- intermetallic LaScGa$_{6}$ (P4/mmm): optB86b-vdW N(E) within ~0.4 eV of E$_{F}$ 0.454 states/eV per atom
- MnHfF6 (Fm-3m), Y substituting for Hf, 1 in 4: HSE06 (remark: doubtful: the run may have ended in a false, metastable or unconverged electronic or spin state) theoretical width of the largest electronic gap close to E$_{F}$ 4.743 eV
- CdZn2Se3 (P31m), (10-10) surface, 6.1 Å film: HSE12s+SOC theoretical energy band gap 2.84 eV
- intermetallic Au$_{14}$ZnIn (P4/mmm), neutral H at an interstitial site (H$_\text{i}$), cell size N$_{atoms}$ = 32: optB86b-vdW N(E) within ~0.4 eV of E$_{F}$ 0.308 states/eV per atom
- LaBaS$_{2}$F(100) (P4/nmm), slab thickness = 8.3 Å: HSE06 theoretical energy band gap 2.47 eV
- plutonium oxide PuO$_{2}$ (Fm-3m), neutral missing O atom (v$_\text{O}$), cell size N$_{atoms}$ = 24: PBEsol+U total spin magnetic moment of the cell 34 μ_B, maximum local spin moment 4.125 μ_B
- Al$_{3}$InB$_{2}$P$_{6}$ (P1), Ge at the In position (Ge$_\text{In}$), 1 of 4 replaced: HSE06 theoretical width of the largest electronic gap close to E$_{F}$ 1.285 eV, theoretical occupied-unoccupied gap 0.000 eV
- yttrium gold germanide YAuGe (Cmc2$_{1}$): PET-OMAD-S (machine-learned potential) volume per atom 20.2 Å³ per atom; vs lab value: YAuGe (P63mc): volume 20.52 Å³/atom (diffraction)
- Cd$_{2}$Mg$_{2}$S$_{3}$Se(010) (Cm), slab thickness = 6.2 Å: TASK ionization energy 6.22 eV
- YTaO4 (I41md): rMS-RPBEl electron band mass 1.05 mₑ
- intermetallic Pd$_{8}$InGa$_{2}$ (Immm), Zn at the Pd position (Zn$_\text{Pd}$) (next to 2 Ga, 2 In and 7 Pd), 1 of 24 replaced: r2SCAN+rVV10 (remark: doubtful: it includes the strain energy of another functional's geometry) substitution energy -0.37 eV
- calcium aluminum oxide CaAl$_{2}$O$_{4}$ (P2$_{1}$/m), (010)-oriented surface, slab thickness = 7.5 Å: HSE06 E$_{surf}$ 0.98 J/m^2
- normal spinel Al$_{2}$MgO$_{4}$, Ni at the Mg position (Ni$_\text{Mg}$), 1 of 8 replaced: r2SCAN+rVV10 (remark: doubtful: the run may have ended in a false, metastable or unconverged electronic or spin state) theoretical width of the largest electronic gap close to E$_{F}$ 2.826 eV, theoretical occupied-unoccupied gap 0.000 eV
- intermetallic BaAuSn, (11-20)-oriented film, about 12 Å thick, with germanium in place of the outermost tin: r2SCAN N(E) within ~0.2 eV of E$_{F}$ 0.591 states/eV per atom
- Cu3Au-type Ir$_{3}$Nb, Re at the Nb position (Re$_\text{Nb}$), 1 of 8 replaced: TASK N(E) within ~0.4 eV of E$_{F}$ 0.406 states/eV per atom
- AgZnVO4 (I-4): HSE06 E$_{f}$ -1.72 eV per atom